Calculated properties

| Crystal | Symmetry | Case | measured | Functional | Remark | Highest-frequency Γ mode without LO–TO splitting [cm-1] |
|---|---|---|---|---|---|---|
| zinc-blende CdS | F-43m | +3% biaxial strain in the (001) plane, other dimensions held | CdS (F-43m): highest zone-centre phonon = 246 cm⁻¹ (film, 4.1 nm, 100 K, in situ resonant Raman) | DFT (PBE) | without LO-TO splitting | 193 |
| LiBaBi | P-62m, no. 189 | [0001] axis strained uniaxially by +2% | - | SevenNet-0 (machine-learned potential) | without LO-TO splitting | 198 |
| wurtzite cadmium selenide | - | [0001] axis strained uniaxially by -1.5% | - | bond-order (force field) | without LO-TO splitting | 230 |
| SnSi5 | P3m1 | +1.2% shear strain between [0001] and [11-20] | - | GFN1-xTB (tight binding) | without LO-TO splitting | 468 |
| Mg₂AsBr | R3m, no. 160 | at a pressure of 2 GPa | - | DFT (PBE) | without LO-TO splitting | 342 |
| WSeTe | P-3m1, no. 164 | under biaxial strain of +2% in the (0001) plane | - | rev-vdW-DF2 | without LO-TO splitting | 269 |
| MoWN2 | Pmm2 | - | - | DFT (PBEsol) | without LO-TO splitting | 583 |
| wurtzite indium antimonide | - | under biaxial strain of -1% in the (0001) plane | unstrained InSb (zinc blende, F-43m): highest zone-centre phonon = 180 cm⁻¹ (Raman spectroscopy) | DFT (PBEsol) | without LO-TO splitting | 179 |
| matlockite-type SrFBr | P4/nmm | - | - | DFT (PBEsol) | without LO-TO splitting | 288 |
| titanium nitride | F-43m, no. 216 | - | - | DFT (PBEsol) | without LO-TO splitting | 568 |
| h-ScN | P63/mmc | - | ScN (Fm-3m): highest zone-centre phonon = 340.7 cm⁻¹ (film, spectroscopic ellipsometry) | DFT (PBEsol) | without LO-TO splitting | 502 |
| B2 YCu | - | - | - | PET-OMat-S (machine-learned potential) | without LO-TO splitting | 141 |
| CdMg₃SSe₃ | R3m, no. 160 | - | - | DFT (PBEsol) | without LO-TO splitting | 315 |
| rock-salt cesium chloride | Fm-3m, no. 225 | at a pressure of 6 GPa | CsCl (Pm-3m): highest zone-centre phonon = 101 cm⁻¹ (film, far-infrared transmission) | DFT (PBEsol) | without LO-TO splitting | 161 |
| barium iron niobate | Fm-3m, no. 225 | - | - | DFT (PBEsol) | without LO-TO splitting | 744 |
| InGaSb₂ | R-3m, no. 166 | - | - | PET-OMAD-S (machine-learned potential) | without LO-TO splitting | 121 |